First-principles data

crystal & symmetry & system & method & remark & result & lab value \\
\hline
MgSc$_2$SnSi & #26 & - & SCAN+rVV10 & - & DOS near E$_F$ (about ±0.4 eV) 0.411 states/eV per atom & - \\
Ti$_2$Ni & #227 & germanium at the nickel position (GeNi), sublattice concentration 1/8 & r2SCAN+rVV10 & - & DOS near E$_F$ (about ±0.4 eV) 1.155 states/eV per atom & - \\
MgAuIn(110) surface & #216 & t$_{film}$ = 6.8 Å & DFT-LDA & doubtful: it includes the strain energy of another functional's geometry & E$_{surf}$ 1.08 J m-2 & - \\
K$_2$HN$_3$C$_3$O$_3$ & #63 & neutral carbon-site vacancy (VC) (site 1 of 2), 24-atom simulation cell & GGA-PBEsol & - & calculated largest E$_g$ near the Fermi energy 3.180 eV; calculated occupied-unoccupied gap 3.180 eV & undoped K2HN3C3O3 (Cmcm): optical gap 4.94 eV (UV absorption cut-off edge) \\
Be$_3$ZnS$_2$Se$_2$ & #35 & neutral zinc self-interstitial (Zn$_\text{i}$), 32-atom simulation cell & HSE & - & maximum host-atom displacement 1.978 Å & - \\
BiSbSeTe$_2$ & #166 & two-dimensional structure, 1-layer & MS0 & - & conduction-band effective mass 0.10 m₀ & - \\
CaPS$_3$ & - & neutral calcium-site vacancy (VCa) in a sheet, supercell size: 40 atoms, reference: pure elements & DFT-LDA & doubtful: it includes the strain energy of another functional's geometry & formation energy E$_f$ 7.13 eV & - \\
ScSi2TaO8 & I-4 & Hf substituting for Sc, 1 in 4 & GGA-PBEsol & - & net spin magnetic moment per cell 1 μB; highest spin moment of any atom 0.128 μB & - \\